DFT results

According to PET-OMat-S (machine-learned potential), RbNiCl3 (P6_3/mmc) has a ΔH_f of -1.35 eV atom⁻¹. At the vdW-DF-C09 level, ordered Bi2Se1.5S1.5 (P2/m) shows a ΔH_f of -0.48 eV atom⁻¹. According to DFT-PBEsol, Ag6AlIn5O12 (P-31m) has a ΔH_f of -1.25 eV atom⁻¹. At the DFT-PBE level, YCd4SbS2O2 (P4/mmm) shows a ΔH_f of -0.79 eV atom⁻¹. According to DFT-PBE, a 2D sheet of ordered W0.5Mo0.5S2 (Cm) (number of layers: 1) (remark: doubtful: it includes the strain energy of another functional's geometry) has a ΔH_f of -0.89 eV atom⁻¹. At the DFT (LDA) level, Pd3PtSe4S4 (P-1) (remark: doubtful: it relaxed to a cell whose proportions differ from the given one's by over 8%) shows a ΔH_f of -0.30 eV atom⁻¹. According to DFT-PBEsol, CsCl-type RuSi has a ΔH_f of -0.72 eV atom⁻¹. In the lab, RuSi (phase not stated) shows a formation enthalpy of -84.098 kJ/mol, or -0.43581 eV/atom. At the PBE+D3 level, ordered CdS0.2Te0.8 (Imm2) (remark: doubtful: it includes the strain energy of another functional's geometry) shows a ΔH_f of -0.47 eV atom⁻¹. According to MACE-MPA-0 (machine-learned potential), ordered Hf0.5Zr0.5Cl4 (P2) (remark: doubtful: it includes the strain energy of another functional's geometry) has a ΔH_f of -1.94 eV atom⁻¹. At the DFT-PBE level, TaMoC2 (P-6m2) shows a ΔH_f of -0.22 eV atom⁻¹. At the DFT-PBE level, D023 TiAl3 (I4/mmm) shows a ΔH_f of -0.41 eV atom⁻¹. Measurements on TiAl3 (γ, I4/mmm) find a formation enthalpy of -142.3 kJ/mol. At the DFT (LDA) level, Li2TiSiO5 (P4/nmm) (remark: doubtful: it includes the strain energy of another functional's geometry) shows a ΔH_f of -3.06 eV atom⁻¹. At the optB88-vdW level, PdNiInSb (Pmn2_1) (remark: doubtful: it includes the strain energy of another functional's geometry) shows a ΔH_f of -0.18 eV atom⁻¹. At the PBEsol+D3(BJ) level, BiSb3Se2Te4 (Cm) (remark: doubtful: it includes the strain energy of another functional's geometry) shows a ΔH_f of -0.22 eV atom⁻¹. At the DFT-r2SCAN level, ScGa3O6 (R-3) (remark: doubtful: it includes the strain energy of another functional's geometry) shows a ΔH_f of -2.44 eV atom⁻¹. According to PBE+D3(BJ), Sr2CaPbO (P4/mmm) has a ΔH_f of -1.55 eV atom⁻¹. According to PET-OMat-S (machine-learned potential), PtCu5 (P-3m1) has a ΔH_f of -0.04 eV atom⁻¹. At the PBEsol+D3 level, GaBAl10N12 (P1) (remark: doubtful: it includes the strain energy of another functional's geometry) shows a ΔH_f of -1.55 eV atom⁻¹. According to DFT-PBE, SrCeO3 (P3m1) (remark: doubtful: it includes the strain energy of another functional's geometry) has a ΔH_f of -3.07 eV atom⁻¹. As measured, SrCeO3 (Pnma) has a formation enthalpy of -1687 kJ/mol (298.15 K, solution calorimetry in HCl + KI). According to rVV10, ordered Ge0.5Si0.5O2 (P2) (remark: doubtful: it includes the strain energy of another functional's geometry) has a ΔH_f of -2.25 eV atom⁻¹. According to MACE-MPA-0 (machine-learned potential), Li4H8O4I2BrCl (Pm) has a ΔH_f of -1.36 eV atom⁻¹. At the DFT (LDA) level, LiBiHfTiO6 (R3) shows a ΔH_f of -2.93 eV atom⁻¹. According to PET-OMat-S (machine-learned potential), Ir4Pd4Ge3Si5 (Pm) has a ΔH_f of -0.55 eV atom⁻¹. At the revPBE level, MnP-type NiSi (Pnma) (remark: doubtful: it includes the strain energy of another functional's geometry) shows a ΔH_f of -0.48 eV atom⁻¹. In the lab, it shows a formation enthalpy of -86.3 kJ/mol. At the DFT-PBEsol level, Ba3Si6N2O12 (P-3) shows a ΔH_f of -2.80 eV atom⁻¹. According to revPBE, CoNiCu (Imm2) (remark: doubtful: it includes the strain energy of another functional's geometry) has a ΔH_f of 0.12 eV atom⁻¹. At the rSCAN level, Mo3GeSi5 (Cm) (remark: doubtful: it includes the strain energy of another functional's geometry) shows a ΔH_f of -0.39 eV atom⁻¹. According to PET-OMAD-S (machine-learned potential), ordered In0.5Ga0.5Sb (Pmn2_1) has a ΔH_f of -0.08 eV atom⁻¹. According to DFT-r2SCAN, BaSrAg4As4 (I41/amd) (remark: doubtful: it includes the strain energy of another functional's geometry) has a ΔH_f of -0.55 eV atom⁻¹. According to DFT-PBE, ReW2MoO12 (P4mm) has a ΔH_f of -1.94 eV atom⁻¹. At the DFT-PBEsol level, ordered ZrSi0.5Ge1.5 (Cm) shows a ΔH_f of -0.70 eV atom⁻¹. At the r2SCAN+D3(BJ) level, ZrSn3Se8 (P-3m1) shows a ΔH_f of -0.67 eV atom⁻¹.